{"compound": "copper titanium tantalum sulfide (CuTi2TaS6)", "space_group": "R-3, rhombohedral", "system": "(2-1-16)-oriented surface", "method": "r2SCAN+rVV10", "work function [eV]": 4.96}
{"compound": "hcp Y", "space_group": "P63/mmc", "system": "(10-12) surface", "lab value": "Y (P63/mmc): work function = 3.1 eV (photoelectric measurement)", "method": "DFT-PBE", "work function [eV]": 2.84}
{"compound": "HfZr2", "space_group": "P-6m2", "system": "(11-22) surface", "method": "DFT-r2SCAN", "work function [eV]": 3.69}
{"compound": "strontium nickel arsenide (SrNi2As2)", "space_group": "I4/mmm, tetragonal", "system": "(001)-oriented surface, treated as non-magnetic", "method": "DFT-r2SCAN", "work function [eV]": 1.94}
{"compound": "AcCuSi", "space_group": "P63/mmc", "system": "(10-12) surface", "method": "DFT-r2SCAN", "work function [eV]": 3.20}
{"compound": "BaLaRh2Si2", "space_group": "Pmma", "system": "(001) surface", "method": "r2SCAN+rVV10", "work function [eV]": 2.55}
{"compound": "Ni3Sb2Se2", "space_group": "C2/m, monoclinic", "system": "(101)-oriented surface, treated as non-magnetic", "method": "DFT-r2SCAN", "work function [eV]": 4.74}
{"compound": "Zr2Rh", "space_group": "I4/mcm", "system": "(211) surface", "method": "DFT-PBE", "work function [eV]": 3.91}
{"compound": "Sc3PdO", "space_group": "Pm-3m", "system": "(110) surface", "method": "DFT-r2SCAN", "work function [eV]": 2.90}
{"compound": "La3SnS", "space_group": "Pm-3m", "system": "(110) surface", "method": "r2SCAN+rVV10", "work function [eV]": 2.09}
{"compound": "Zr5Ir3B", "space_group": "P63/mcm", "system": "(10-10) surface", "method": "DFT-r2SCAN", "work function [eV]": 4.34}
{"compound": "beta-molybdenum diboride", "space_group": "R-3m, rhombohedral", "system": "(10-14)-oriented surface", "method": "r2SCAN+rVV10", "work function [eV]": 4.84}
{"compound": "CsCl-type LiAu", "space_group": "Pm-3m", "system": "(110) surface", "method": "DFT-r2SCAN", "work function [eV]": 3.77}
{"compound": "KAc4As2Te3", "space_group": "R-3m", "system": "(0001) surface", "method": "DFT-r2SCAN", "work function [eV]": 1.24}
{"compound": "SrCu4As2", "space_group": "R-3m", "system": "(10-17) surface", "method": "DFT-PBE", "work function [eV]": 4.06}
{"compound": "CsAu2Sn2 intermetallic", "space_group": "I4/mmm, tetragonal", "system": "(001)-oriented surface", "method": "DFT-r2SCAN", "work function [eV]": 1.83}